Relaxed structures from a DFT study of Pt on La's site in LaAlO3 (R-3c)

They can include metastable forms and reference structures, such as a clean host or a free molecule. Learned potentials proposed many of the starting structures, and made any amorphous part.

A periodic cell (Al16La15O48Pt, charge +2, net moment 1 μB), relaxed in HSE06 with forces of up to 0.13 eV/Å left:
80
Lattice="-5.3688 3.0997 8.7405 -5.3688 -3.0997 -8.7405 0 -6.1993 8.7405" pbc="T T T"
Pt -6.185 -3.1 -5.462
O -4.186 -3.089 -5.466
O -6.571 -2.539 -3.529
O -5.047 -4.747 -3.129
O -3.938 -2.1 -3.048
Al -5.288 -3.131 -2.201
O -6.705 -3.991 -1.209
La -5.356 -6.199 -1.091
La -8.051 -1.561 -1.094
O -5.623 -1.559 -1.067
La -2.683 -1.54 -1.087
O -3.995 -3.715 -0.942
Al -8.033 -4.658 -0.006
O -5.051 -7.65 0.945
O -9.308 -0.997 0.87
O -6.705 -5.578 1.033
O -3.999 -0.901 1.021
La -5.337 -3.151 1.066
O -7.765 -3.146 1.069
O -2.378 -3.068 1.121
O -3.992 -5.241 1.208
O -6.761 -0.565 1.301
O -1.198 -0.558 1.346
Al -8.067 -1.68 2.076
Al -5.293 -6.243 2.162
Al -2.719 -1.611 2.153
O -6.576 -7.299 3.154
O -9.301 -2.531 3.165
O -3.977 -2.467 3.204
O -5.607 -4.667 3.286
La -2.68 -4.67 3.29
La -8.045 -4.63 3.267
La -5.351 0.001 3.279
O -2.796 -0.003 3.279
O -3.934 -6.77 3.392
O -6.736 -2.079 3.382
O -1.197 -1.998 3.401
Al -8.091 -7.692 4.402
Al -10.662 -3.058 4.394
Al -5.361 -3.099 4.387
Al -2.701 -7.627 4.476
O -6.767 0.555 5.25
O -9.365 -4.059 5.35
O -7.754 -6.23 5.432
O -4.015 -4.01 5.383
La -5.321 -6.202 5.471
O -2.39 -6.155 5.48
O -6.703 -3.736 5.547
O -1.336 -3.72 5.523
La -8.059 -1.583 5.489
O -5.116 -1.555 5.465
La -2.675 -1.618 5.548
O -4.001 0.897 5.534
Al -8.022 -4.658 6.548
Al -5.371 -0.019 6.549
Al -2.664 -4.647 6.559
O -9.367 -5.59 7.498
O -4.008 -5.564 7.562
O -8.255 -3.104 7.648
La -5.386 -3.103 7.648
O -2.88 -3.105 7.649
O -6.697 -0.912 7.554
O -5.624 1.548 7.624
O -6.696 -5.297 7.738
O -4.007 -0.646 7.729
O -1.334 -5.316 7.762
Al -5.37 -6.187 8.745
Al -8.021 -1.547 8.747
Al -10.658 -6.171 8.757
La -2.675 -4.59 9.743
O -6.703 -2.466 9.748
La -8.062 -4.632 9.8
O -5.116 -4.646 9.826
La -5.319 -0.008 9.819
O -4.012 -2.193 9.917
Al -5.363 -3.106 10.907
O -6.744 -4.136 11.905
O -5.611 -1.542 12.012
O -3.984 -3.744 12.091
La -5.334 -3.054 14.229

A periodic cell (Al16La15O48Pt, charge +1), relaxed in HSE06 with forces of up to 0.13 eV/Å left:
80
Lattice="-5.3688 3.0997 8.7405 -5.3688 -3.0997 -8.7405 0 -6.1993 8.7405" pbc="T T T"
Pt -6.331 -3.102 -5.464
O -6.638 -2.546 -3.536
O -3.95 -2.233 -3.153
O -5.101 -4.746 -3.143
Al -5.313 -3.14 -2.215
O -6.731 -3.962 -1.188
La -2.688 -1.576 -1.153
O -5.603 -1.54 -1.188
La -5.35 -6.199 -1.091
La -8.056 -1.528 -1.031
O -4.024 -3.717 -0.948
Al -5.366 -0.008 -0.019
O -5.101 -7.653 0.959
O -6.724 -5.542 1.04
O -9.322 -0.868 0.971
O -3.981 -0.929 0.966
O -7.883 -3.103 1.09
La -5.413 -3.129 1.072
O -2.354 -3.098 1.095
O -4.016 -5.239 1.201
O -6.66 -0.713 1.15
O -1.267 -0.555 1.352
Al -2.76 -1.67 2.104
Al -5.313 -6.242 2.159
Al -8.075 -1.523 2.206
O -6.644 -7.302 3.152
O -9.33 -2.475 3.223
O -3.986 -2.503 3.17
O -3.958 -6.826 3.332
O -5.607 -4.739 3.322
La -2.689 -4.724 3.276
La -8.057 -4.58 3.28
O -6.67 -2.255 3.325
O -8.043 -0.003 3.277
La -5.514 0 3.28
O -2.849 0 3.279
O -1.272 -1.998 3.404
Al -8.075 1.518 4.349
Al -10.682 -3.061 4.397
Al -5.365 -3.123 4.371
Al -8.129 -7.634 4.451
La -5.286 -6.236 5.438
O -9.386 -4.061 5.356
O -4.024 -3.984 5.383
La -8.063 -1.527 5.423
O -5.139 -1.521 5.418
O -6.661 0.71 5.404
O -7.726 -6.202 5.46
O -2.51 -6.199 5.465
O -1.354 -3.76 5.514
O -6.71 -3.718 5.566
La -2.718 -1.63 5.566
O -3.984 0.926 5.588
Al -2.693 -4.662 6.547
Al -8.039 -4.651 6.556
Al -5.366 0.003 6.572
O -9.394 -5.586 7.505
O -6.722 -0.923 7.524
O -4.035 -5.532 7.567
O -8.283 -3.103 7.648
La -5.429 -3.102 7.649
O -2.876 -3.104 7.647
O -1.361 -5.343 7.742
O -4.033 -0.675 7.725
O -5.601 1.533 7.741
O -6.721 -5.282 7.771
Al -8.039 -1.553 8.739
Al -2.693 -1.544 8.746
Al -10.682 -6.162 8.769
La -2.719 -4.578 9.725
O -6.71 -2.484 9.73
La -8.063 -4.681 9.868
O -5.139 -4.682 9.876
O -4.022 -2.222 9.913
La -5.285 0.024 9.85
Al -5.366 -3.082 10.924
O -6.672 -3.951 11.968
O -5.606 -1.467 11.974
O -3.991 -3.706 12.126
La -5.41 -3.078 14.22

A periodic cell (Al16La15O48Pt, net moment 1 μB), relaxed in HSE06 with forces of up to 0.14 eV/Å left:
80
Lattice="-5.3688 3.0997 8.7405 -5.3688 -3.0997 -8.7405 0 -6.1993 8.7405" pbc="T T T"
Pt -4.912 -3.892 -5.466
Al -8.012 -1.561 -4.395
O -5.208 -4.47 -3.534
O -6.833 -2.31 -3.143
O -4.065 -2.038 -3.131
Al -5.358 -3.047 -2.225
O -6.602 -4.097 -1.189
O -3.933 -3.856 -1.195
La -5.378 -6.217 -1.05
La -8.031 -1.548 -1.144
La -2.684 -1.545 -1.098
O -5.509 -1.647 -0.945
Al -5.372 -0.002 -0.001
O -5.32 -7.632 0.948
O -7.921 -2.99 0.937
O -1.568 -0.595 0.939
O -2.566 -3.057 1.03
O -6.791 -5.425 1.15
O -4.11 -5.27 1.088
La -5.332 -3.13 1.077
O -6.882 -0.515 1.104
O -4.192 -0.875 1.202
O -9.626 -0.826 1.34
Al -7.957 -1.592 2.138
Al -5.381 -6.241 2.204
Al -2.665 -1.493 2.161
O -1.103 -2.107 3.14
O -3.916 -6.832 3.22
O -6.549 -2.209 3.16
O -6.711 -6.979 3.273
La -7.988 -4.759 3.273
O -5.451 -4.664 3.333
La -2.723 -4.685 3.276
O -9.215 -2.643 3.274
O -3.832 -2.502 3.316
La -5.316 0.018 3.272
O -2.861 -0.027 3.331
O -8.357 -0.102 3.409
Al -2.743 -7.737 4.388
Al -5.344 -3.094 4.368
O -2.513 -6.102 5.345
La -5.385 -6.24 5.421
O -8.013 -6.127 5.399
O -6.843 -3.692 5.426
O -1.48 -3.591 5.447
O -5.266 -1.501 5.378
La -2.672 -1.473 5.423
La -7.998 -1.557 5.53
O -6.804 0.693 5.518
O -4.113 0.923 5.465
O -4.155 -3.963 5.564
O -9.556 -3.932 5.614
Al -5.354 -0.016 6.548
Al -8.056 -4.66 6.576
Al -2.682 -4.647 6.551
O -6.573 -5.374 7.523
O -1.191 -5.35 7.494
O -3.903 -5.642 7.644
La -5.334 -3.157 7.644
O -6.606 -0.962 7.645
O -3.926 -0.743 7.56
O -9.261 -5.634 7.737
O -8.135 -3.175 7.735
O -5.433 1.474 7.746
O -2.797 -3.196 7.77
Al -8.049 -1.571 8.743
Al -2.675 -1.553 8.715
Al -0.051 -6.183 8.775
O -5.226 -4.581 9.724
La -5.396 -0.056 9.766
La -2.649 -4.66 9.876
La -8.134 -4.628 9.871
O -6.804 -2.392 9.911
O -4.116 -2.118 9.867
Al -5.388 -3.119 10.922
O -6.66 -4.135 11.971
O -3.978 -3.81 11.961
O -5.556 -1.634 12.131
Al -5.382 -0.105 13.152
La -5.365 -3.15 14.216

A periodic cell (Al16La15O48Pt, charge -1), relaxed in HSE06:
80
Lattice="-5.3688 3.0997 8.7405 -5.3688 -3.0997 -8.7405 0 -6.1993 8.7405" pbc="T T T"
Pt -4.968 -3.784 -5.45
Al -8.008 -1.56 -4.379
O -5.21 -4.459 -3.496
O -6.841 -2.305 -3.114
O -4.061 -2.015 -3.104
Al -5.355 -3.044 -2.212
O -6.598 -4.09 -1.165
O -3.924 -3.842 -1.181
La -5.371 -6.203 -1.052
La -8.038 -1.543 -1.115
La -2.673 -1.55 -1.083
O -5.514 -1.64 -0.928
Al -8.043 -4.647 -0.013
Al -5.373 0.002 0.017
O -5.311 -7.616 0.947
O -7.916 -2.981 0.936
O -1.58 -0.581 0.941
O -2.555 -3.049 1.04
O -4.112 -5.251 1.102
La -5.345 -3.119 1.098
O -6.891 -0.521 1.129
O -6.79 -5.427 1.16
O -4.196 -0.877 1.217
O -9.625 -0.812 1.334
Al -5.374 -6.239 2.218
Al -8.016 -1.606 2.198
Al -2.661 -1.49 2.177
O -3.902 -6.811 3.233
O -6.533 -2.193 3.176
O -1.124 -2.101 3.153
O -6.697 -6.993 3.287
La -7.976 -4.767 3.289
La -2.708 -4.666 3.287
O -9.123 -2.795 3.29
O -3.836 -2.502 3.327
La -5.332 0.019 3.288
O -2.88 -0.022 3.346
O -5.446 -4.663 3.354
O -8.339 -0.078 3.426
Al -2.738 -7.734 4.401
Al -10.699 -3.154 4.381
Al -5.341 -3.086 4.385
La -5.382 -6.235 5.434
O -7.999 -6.124 5.419
O -2.504 -6.092 5.358
O -5.25 -1.493 5.389
La -2.643 -1.47 5.424
O -6.833 -3.678 5.455
O -1.46 -3.58 5.451
La -8.034 -1.557 5.497
O -6.805 0.695 5.537
O -4.118 0.94 5.482
O -4.15 -3.959 5.579
O -9.558 -3.931 5.642
Al -8.053 -4.651 6.593
Al -2.675 -4.639 6.562
Al -5.353 -0.014 6.566
O -6.57 -5.365 7.544
O -1.184 -5.34 7.504
O -3.916 -0.737 7.566
O -9.259 -5.629 7.743
O -3.897 -5.643 7.658
La -5.339 -3.137 7.66
O -6.599 -0.966 7.657
O -8.14 -3.174 7.756
O -2.794 -3.192 7.781
O -5.437 1.476 7.765
Al -0.045 -6.178 8.79
Al -8.041 -1.565 8.755
O -5.22 -4.58 9.741
La -5.369 -0.02 9.831
La -2.645 -4.655 9.893
La -8.14 -4.646 9.899
O -6.808 -2.398 9.925
O -4.121 -2.116 9.869
Al -5.387 -3.112 10.934
O -6.649 -4.125 11.99
O -3.973 -3.805 11.974
O -5.569 -1.633 12.143
La -5.36 -3.129 14.225

A periodic cell (Al16La15O48Pt, charge -2, net moment 1 μB), relaxed in HSE06:
80
Lattice="-5.3688 3.0997 8.7405 -5.3688 -3.0997 -8.7405 0 -6.1993 8.7405" pbc="T T T"
Pt -5.107 -3.58 -5.467
Al -8.006 -1.57 -4.39
Al -2.727 -1.562 -4.381
O -6.788 -2.455 -3.25
O -5.154 -4.79 -3.082
O -4.003 -2.184 -3.132
Al -5.363 -3.108 -2.202
La -5.383 -6.209 -1.07
O -6.674 -3.992 -1.106
La -8.04 -1.553 -1.126
O -5.577 -1.524 -1.099
La -2.686 -1.548 -1.087
O -3.985 -3.692 -0.974
Al -10.734 -0.008 0.012
O -9.362 -1.009 0.887
O -5.189 -7.729 1.04
O -6.757 -5.594 1.015
O -4.087 -0.977 1.047
O -1.458 -0.704 0.972
O -4.065 -5.321 1.126
O -7.799 -3.128 1.142
La -5.347 -3.117 1.088
O -6.745 -0.607 1.146
O -2.456 -3.156 1.177
Al -5.374 -6.249 2.2
Al -8.039 -1.55 2.159
Al -2.653 -1.519 2.188
O -6.737 -6.966 3.25
O -5.567 -4.583 3.209
O -8.34 0.05 3.207
O -2.941 0.054 3.211
La -8.033 -4.693 3.28
La -2.711 -4.649 3.285
O -9.286 -2.543 3.258
O -3.938 -2.445 3.283
La -5.359 0.024 3.264
O -3.97 -6.729 3.365
O -6.642 -2.094 3.351
O -1.265 -2.064 3.359
Al -5.364 -3.095 4.38
Al -0.005 -3.115 4.393
O -6.746 0.567 5.344
La -5.374 -6.301 5.425
O -9.471 -4.101 5.385
O -4.117 -4.104 5.407
O -1.442 -3.744 5.448
La -8.093 -1.536 5.437
La -2.62 -1.505 5.426
O -7.851 -6.225 5.511
O -2.453 -6.234 5.483
O -6.79 -3.728 5.469
O -5.126 -1.597 5.527
O -4.065 0.877 5.474
Al -2.699 -4.658 6.545
Al -5.365 -0.015 6.545
Al -8.056 -4.647 6.55
O -5.572 1.581 7.549
O -3.962 -5.58 7.618
O -9.345 -5.543 7.609
O -8.272 -3.065 7.586
La -5.367 -3.107 7.643
O -2.906 -3.074 7.605
O -6.67 -0.894 7.613
O -6.653 -5.23 7.714
O -1.286 -5.242 7.669
O -3.987 -0.591 7.733
Al -5.356 -6.192 8.744
Al -8.046 -1.562 8.742
Al -2.688 -1.548 8.743
O -6.756 -2.539 9.733
La -8.116 -4.684 9.854
O -5.097 -4.668 9.86
La -2.596 -4.694 9.868
O -4.077 -2.169 9.876
La -5.355 0.043 9.852
Al -5.375 -3.101 10.91
O -6.686 -4.024 11.953
O -5.629 -1.51 11.959
O -4.017 -3.69 12.108
La -5.361 -3.125 14.207

A periodic cell (Al16La15O48Pt, charge -3), relaxed in HSE06:
80
Lattice="-5.3688 3.0997 8.7405 -5.3688 -3.0997 -8.7405 0 -6.1993 8.7405" pbc="T T T"
Al -5.361 -3.099 -8.7
Pt -5.304 -3.18 -5.473
Al -5.367 -6.175 -4.363
Al -8.013 -1.563 -4.37
Al -2.701 -1.567 -4.368
O -6.816 -2.401 -3.177
O -5.192 -4.738 -3.138
O -3.995 -2.152 -3.116
Al -5.361 -3.101 -2.202
La -5.381 -6.195 -1.079
O -6.663 -4.02 -1.105
O -5.554 -1.558 -1.053
La -2.67 -1.557 -1.07
La -8.042 -1.547 -1.092
O -3.972 -3.729 -1.024
O -5.193 -7.659 0.98
O -9.355 -0.937 0.95
O -1.455 -0.686 1.016
O -6.775 -5.554 1.066
O -7.829 -3.087 1.106
La -5.358 -3.104 1.102
O -2.474 -3.116 1.094
O -4.081 -0.935 1.081
O -6.735 -0.611 1.148
O -4.084 -5.256 1.155
Al -5.367 -6.23 2.209
Al -8.068 -1.534 2.206
Al -2.648 -1.54 2.206
O -3.974 -2.485 3.241
O -6.728 -6.987 3.252
O -3.922 -6.753 3.325
La -8.032 -4.684 3.294
O -5.563 -4.64 3.293
La -2.669 -4.623 3.288
O -9.282 -2.567 3.255
O -1.352 -2.307 3.325
O -6.635 -2.177 3.324
O -8.118 -0.006 3.295
La -5.388 0.005 3.29
O -2.934 -0.006 3.295
Al -5.36 -3.1 4.394
La -5.363 -6.3 5.412
O -4.1 -4.063 5.439
O -9.459 -4.038 5.435
La -8.131 -1.506 5.41
La -2.59 -1.504 5.412
O -6.741 0.619 5.438
O -7.849 -6.173 5.477
O -2.455 -6.2 5.458
O -6.781 -3.675 5.522
O -1.409 -3.734 5.52
O -5.107 -1.548 5.469
O -4.074 0.936 5.507
Al -2.694 -4.658 6.566
Al -8.048 -4.634 6.573
Al -5.353 -0.014 6.568
O -9.345 -5.576 7.6
O -3.96 -5.608 7.608
O -6.651 -0.952 7.605
O -5.554 1.541 7.645
O -6.645 -5.259 7.704
O -1.285 -5.287 7.675
O -8.277 -3.108 7.669
La -5.367 -3.097 7.661
O -2.899 -3.111 7.673
O -3.964 -0.614 7.704
Al -8.047 -1.566 8.748
Al -5.35 -6.19 8.751
Al -2.695 -1.544 8.755
O -5.104 -4.639 9.831
O -6.78 -2.513 9.805
La -8.127 -4.705 9.903
La -2.592 -4.698 9.908
O -4.097 -2.128 9.893
La -5.354 0.102 9.912
Al -5.362 -3.102 10.926
O -6.644 -4.034 11.981
O -5.571 -1.574 12.045
O -3.978 -3.731 12.072
La -5.355 -3.107 14.216

A periodic cell (Al16La15O48Pt, charge -1, net moment 2 μB), relaxed in HSE06 with forces of up to 0.11 eV/Å left:
80
Lattice="-5.3688 3.0997 8.7405 -5.3688 -3.0997 -8.7405 0 -6.1993 8.7405" pbc="T T T"
Pt -4.994 -3.745 -5.447
Al -8.008 -1.561 -4.379
O -5.267 -4.563 -3.371
O -4.06 -2.087 -3.153
O -6.837 -2.331 -3.121
Al -5.363 -3.071 -2.198
O -3.924 -3.837 -1.167
La -5.372 -6.197 -1.06
O -6.608 -4.072 -1.109
La -2.674 -1.55 -1.083
La -8.042 -1.538 -1.104
O -5.489 -1.632 -0.956
Al -5.387 -9.284 0.037
Al -8.052 -4.647 0.005
O -5.292 -7.632 0.953
O -7.931 -3.003 0.987
O -2.578 -3.048 1.027
O -1.518 -0.619 0.99
O -4.123 -5.251 1.107
La -5.344 -3.118 1.098
O -6.829 -0.541 1.097
O -6.81 -5.447 1.187
O -4.164 -0.856 1.207
O -9.509 -0.817 1.209
Al -5.373 -6.238 2.217
Al -7.99 -1.549 2.162
Al -2.668 -1.516 2.192
O -3.891 -6.834 3.219
O -6.576 -2.238 3.176
O -1.225 -2.239 3.2
O -6.671 -7.037 3.288
La -8.006 -4.716 3.289
La -2.701 -4.657 3.29
O -9.265 -2.545 3.29
O -3.893 -2.51 3.307
La -5.343 0.019 3.286
O -5.468 -4.688 3.371
O -8.17 -0.059 3.382
O -2.864 -0.043 3.359
Al -2.713 -7.741 4.386
Al -0.024 -3.15 4.418
Al -5.36 -3.092 4.386
La -5.374 -6.255 5.431
O -7.974 -6.118 5.393
O -2.538 -6.111 5.369
O -5.26 -1.482 5.38
La -2.654 -1.487 5.435
O -6.847 -3.66 5.451
O -1.475 -3.645 5.482
La -8.048 -1.52 5.5
O -4.113 0.95 5.475
O -4.157 -3.953 5.582
O -9.531 -3.929 5.592
O -6.795 0.716 5.552
Al -8.048 -4.644 6.576
Al -2.687 -4.648 6.573
Al -5.352 -0.007 6.563
O -6.57 -5.359 7.537
O -1.204 -5.357 7.533
O -3.914 -0.726 7.565
O -9.27 -5.61 7.688
O -3.899 -5.639 7.659
La -5.344 -3.126 7.658
O -6.602 -0.959 7.659
O -5.441 1.48 7.748
O -8.147 -3.17 7.757
O -2.799 -3.188 7.786
Al -5.359 -6.192 8.746
Al -8.047 -1.562 8.758
O -5.226 -4.568 9.737
La -5.391 0.012 9.824
La -2.633 -4.671 9.895
La -8.12 -4.647 9.888
O -6.814 -2.385 9.937
O -4.133 -2.094 9.871
Al -5.372 -3.098 10.934
O -6.614 -4.079 12.011
O -3.94 -3.8 11.953
O -5.508 -1.618 12.143
La -5.361 -3.128 14.225

A periodic cell (Al16La15O48Pt, charge +3), relaxed in DD-RSH-CAM with forces of up to 0.12 eV/Å left:
80
Lattice="-5.3688 3.0997 8.7405 -5.3688 -3.0997 -8.7405 0 -6.1993 8.7405" pbc="T T T"
O -4.225 -2.519 -5.575
Pt -6.243 -2.994 -5.49
O -6.542 -2.459 -3.564
O -5.025 -4.719 -3.142
O -3.866 -2.172 -2.993
Al -5.273 -3.138 -2.199
O -6.728 -3.968 -1.255
La -5.362 -6.192 -1.135
La -8.055 -1.567 -1.083
O -5.594 -1.57 -1.062
La -2.667 -1.567 -1.036
O -4.027 -3.781 -0.876
Al -8.026 -4.655 -0.018
Al -5.368 0.001 0.016
O -5.119 -7.621 0.881
O -9.287 -0.942 0.917
O -6.664 -5.498 1.001
O -7.788 -3.141 1.034
O -3.989 -0.899 1.029
La -5.329 -3.157 1.071
O -2.369 -3.067 1.138
O -3.915 -5.328 1.312
O -6.732 -0.603 1.311
O -1.231 -0.508 1.339
Al -5.373 -6.239 2.082
Al -8.028 -1.714 2.06
Al -2.708 -1.606 2.164
O -6.692 -7.26 3.083
O -9.258 -2.477 3.184
O -3.958 -2.498 3.2
O -5.507 -4.813 3.347
La -8.04 -4.633 3.284
La -2.63 -4.629 3.29
La -5.343 0.004 3.274
O -2.814 -0.038 3.317
O -4.123 -7.287 3.376
O -6.692 -2.177 3.351
O -1.171 -1.946 3.394
Al -5.332 -3.116 4.399
Al -10.639 -3.002 4.378
Al -2.644 -7.683 4.552
O -6.703 0.591 5.272
O -7.787 -6.211 5.417
O -2.509 -6.12 5.378
O -9.354 -4.029 5.352
O -4.001 -3.962 5.409
La -5.346 -6.202 5.545
O -6.68 -3.768 5.549
O -1.323 -3.718 5.498
La -8.019 -1.62 5.524
La -2.679 -1.595 5.535
O -5.139 -1.547 5.453
O -3.976 0.891 5.579
Al -8.024 -4.668 6.546
Al -2.675 -4.641 6.54
Al -5.358 -0.021 6.565
O -9.376 -5.582 7.494
O -6.721 -0.897 7.548
O -4.015 -5.551 7.573
O -1.351 -5.369 7.684
O -6.702 -5.341 7.728
O -8.229 -3.116 7.651
La -5.373 -3.094 7.651
O -2.838 -3.116 7.659
O -4.03 -0.695 7.739
O -5.593 1.53 7.672
Al -10.669 -6.168 8.756
Al -8.004 -1.569 8.771
La -2.702 -4.595 9.697
O -6.658 -2.446 9.739
La -8.07 -4.655 9.762
O -5.144 -4.657 9.84
La -5.293 0.006 9.833
O -3.966 -2.232 9.937
Al -5.356 -3.1 10.901
O -6.856 -4.123 11.894
O -5.585 -1.512 11.996
O -4.068 -3.771 12.137
Al -2.765 -4.576 13.159
La -5.346 -3.025 14.247

A periodic cell (Al16La15O48Pt, charge +2, net moment 1 μB), relaxed in DD-RSH-CAM with forces of up to 0.14 eV/Å left:
80
Lattice="-5.3688 3.0997 8.7405 -5.3688 -3.0997 -8.7405 0 -6.1993 8.7405" pbc="T T T"
Pt -6.224 -3.1 -5.462
O -4.246 -3.096 -5.464
O -6.58 -2.548 -3.537
O -5.045 -4.749 -3.133
O -3.932 -2.107 -3.071
Al -5.284 -3.136 -2.215
O -6.701 -3.992 -1.214
La -5.345 -6.197 -1.091
La -8.049 -1.559 -1.091
O -5.613 -1.556 -1.083
La -2.68 -1.543 -1.092
O -3.99 -3.718 -0.949
Al -8.03 -4.662 -0.009
O -5.046 -7.649 0.95
O -9.302 -0.991 0.89
O -6.697 -5.579 1.027
O -3.998 -0.907 1.009
O -7.765 -3.156 1.058
La -5.332 -3.163 1.055
O -2.385 -3.064 1.122
O -3.985 -5.246 1.203
O -6.758 -0.586 1.297
O -1.207 -0.55 1.355
Al -8.053 -1.711 2.066
Al -5.286 -6.248 2.165
Al -2.734 -1.612 2.151
O -6.584 -7.304 3.151
O -9.297 -2.553 3.151
O -3.986 -2.468 3.195
O -5.605 -4.666 3.283
La -2.677 -4.664 3.287
La -8.044 -4.636 3.269
La -5.351 0.003 3.28
O -2.82 -0.003 3.278
O -3.929 -6.746 3.408
O -6.741 -2.09 3.378
O -1.207 -1.994 3.406
Al -10.656 -3.052 4.392
Al -5.359 -3.103 4.385
Al -2.686 -7.593 4.488
O -6.764 0.574 5.254
O -7.761 -6.236 5.433
O -9.358 -4.056 5.354
O -4.007 -3.998 5.382
La -5.322 -6.202 5.467
O -2.39 -6.146 5.495
O -6.696 -3.744 5.547
O -1.327 -3.72 5.528
La -8.057 -1.583 5.489
O -5.128 -1.551 5.462
La -2.679 -1.616 5.543
O -4.001 0.902 5.544
Al -8.018 -4.658 6.551
Al -2.66 -4.643 6.562
Al -5.367 -0.017 6.555
O -9.363 -5.584 7.506
O -4.007 -5.553 7.566
O -8.241 -3.104 7.647
La -5.39 -3.104 7.649
O -2.872 -3.104 7.648
O -6.698 -0.903 7.553
O -5.614 1.548 7.638
O -6.698 -5.305 7.741
O -4.006 -0.655 7.726
O -1.331 -5.312 7.769
Al -5.366 -6.188 8.739
Al -8.016 -1.547 8.744
Al -10.654 -6.166 8.772
La -2.68 -4.593 9.748
O -6.696 -2.459 9.747
O -5.127 -4.651 9.831
La -8.056 -4.631 9.8
La -5.319 -0.01 9.823
O -4.006 -2.207 9.914
Al -5.361 -3.103 10.908
O -6.748 -4.123 11.91
O -5.607 -1.541 12.012
O -3.992 -3.742 12.1
Al -2.736 -4.592 13.145
La -5.33 -3.044 14.236

A periodic cell (Al16La15O48Pt, charge +1), relaxed in DD-RSH-CAM:
80
Lattice="-5.3688 3.0997 8.7405 -5.3688 -3.0997 -8.7405 0 -6.1993 8.7405" pbc="T T T"
Pt -6.348 -3.103 -5.464
O -6.639 -2.553 -3.552
O -3.945 -2.239 -3.154
O -5.104 -4.748 -3.141
Al -5.311 -3.143 -2.219
O -6.733 -3.96 -1.187
La -2.685 -1.578 -1.156
O -5.593 -1.543 -1.192
La -5.347 -6.2 -1.09
O -4.024 -3.723 -0.952
La -8.053 -1.527 -1.028
Al -5.367 -0.009 -0.02
O -5.103 -7.653 0.959
O -6.722 -5.539 1.039
O -9.316 -0.862 0.971
O -3.978 -0.93 0.962
O -7.89 -3.106 1.089
La -5.417 -3.132 1.07
O -2.363 -3.094 1.098
O -6.657 -0.721 1.146
O -4.012 -5.248 1.198
O -1.268 -0.547 1.367
Al -2.767 -1.671 2.102
Al -5.311 -6.246 2.158
Al -8.075 -1.522 2.206
O -6.648 -7.316 3.15
O -9.327 -2.471 3.226
O -3.988 -2.502 3.167
O -3.957 -6.83 3.331
O -5.597 -4.743 3.319
La -2.686 -4.728 3.275
La -8.054 -4.579 3.28
O -6.672 -2.263 3.325
O -8.016 -0.002 3.277
La -5.507 -0.001 3.278
O -2.852 0 3.278
O -1.276 -1.985 3.407
Al -8.075 1.518 4.348
Al -10.68 -3.057 4.398
Al -5.366 -3.124 4.37
Al -8.137 -7.633 4.452
La -5.287 -6.236 5.437
O -9.382 -4.052 5.358
O -4.021 -3.979 5.381
La -8.062 -1.528 5.426
O -5.149 -1.523 5.421
O -6.658 0.716 5.408
O -7.736 -6.207 5.459
O -2.518 -6.197 5.467
O -1.353 -3.762 5.514
O -6.707 -3.727 5.562
La -2.723 -1.629 5.566
O -3.983 0.926 5.59
Al -2.695 -4.662 6.547
Al -8.038 -4.652 6.556
Al -5.367 0.004 6.573
O -9.394 -5.579 7.509
O -6.723 -0.914 7.529
O -4.036 -5.528 7.569
O -8.271 -3.102 7.647
La -5.437 -3.105 7.648
O -2.875 -3.103 7.645
O -1.363 -5.346 7.743
O -4.036 -0.679 7.724
O -5.592 1.537 7.745
O -6.724 -5.291 7.768
Al -8.038 -1.552 8.74
Al -2.694 -1.544 8.747
Al -10.681 -6.159 8.774
La -2.723 -4.577 9.725
O -6.705 -2.474 9.732
La -8.062 -4.679 9.866
O -5.148 -4.681 9.875
O -4.02 -2.227 9.912
La -5.285 0.027 9.852
Al -5.366 -3.082 10.925
O -6.673 -3.943 11.97
O -5.597 -1.462 11.974
O -3.994 -3.707 12.13
La -5.415 -3.074 14.222

A periodic cell (Al16La15O48Pt, net moment 1 μB), relaxed in DD-RSH-CAM with forces of up to 0.31 eV/Å left:
80
Lattice="-5.3688 3.0997 8.7405 -5.3688 -3.0997 -8.7405 0 -6.1993 8.7405" pbc="T T T"
Pt -4.91 -3.894 -5.466
Al -8.012 -1.56 -4.395
O -5.204 -4.469 -3.536
O -6.831 -2.302 -3.144
O -4.065 -2.041 -3.132
Al -5.356 -3.045 -2.229
O -6.602 -4.089 -1.19
O -3.932 -3.858 -1.196
La -8.035 -1.548 -1.143
La -2.685 -1.545 -1.098
La -5.38 -6.216 -1.049
O -5.502 -1.643 -0.948
Al -5.373 -0.002 -0.001
O -5.328 -7.631 0.95
O -7.927 -2.993 0.94
O -1.566 -0.597 0.939
O -2.57 -3.056 1.028
O -6.788 -5.418 1.147
O -4.107 -5.275 1.085
La -5.327 -3.131 1.076
O -6.882 -0.524 1.105
O -4.188 -0.867 1.2
O -9.63 -0.83 1.343
Al -7.952 -1.597 2.138
Al -5.381 -6.241 2.205
Al -2.662 -1.489 2.16
O -1.096 -2.108 3.134
O -3.92 -6.832 3.22
O -6.552 -2.216 3.159
O -6.718 -6.964 3.275
La -7.987 -4.759 3.273
O -5.444 -4.661 3.331
La -2.728 -4.685 3.274
O -9.215 -2.643 3.276
O -3.831 -2.494 3.316
La -5.318 0.018 3.274
O -2.858 -0.022 3.329
O -8.36 -0.109 3.414
Al -2.748 -7.738 4.389
Al -5.342 -3.094 4.368
O -2.522 -6.103 5.348
La -5.384 -6.238 5.419
O -8.021 -6.127 5.402
O -6.839 -3.699 5.427
O -1.474 -3.596 5.442
O -5.271 -1.503 5.378
La -2.666 -1.471 5.42
La -7.993 -1.558 5.533
O -6.804 0.697 5.522
O -4.113 0.917 5.465
O -4.148 -3.955 5.562
O -9.552 -3.929 5.613
Al -5.354 -0.017 6.548
Al -8.057 -4.661 6.578
Al -2.681 -4.647 6.55
O -6.58 -5.382 7.526
O -1.196 -5.355 7.496
O -3.907 -5.633 7.645
La -5.334 -3.162 7.644
O -6.605 -0.963 7.646
O -3.927 -0.748 7.559
O -9.267 -5.628 7.741
O -8.13 -3.175 7.734
O -5.432 1.474 7.745
O -2.788 -3.193 7.764
Al -8.047 -1.572 8.743
Al -2.673 -1.553 8.714
Al -0.053 -6.182 8.778
O -5.237 -4.584 9.729
La -5.396 -0.058 9.761
La -2.648 -4.657 9.875
La -8.137 -4.632 9.876
O -6.802 -2.387 9.913
O -4.115 -2.126 9.863
Al -5.389 -3.12 10.922
O -6.664 -4.13 11.976
O -3.982 -3.815 11.96
O -5.549 -1.633 12.13
Al -5.379 -0.111 13.152
La -5.364 -3.155 14.219
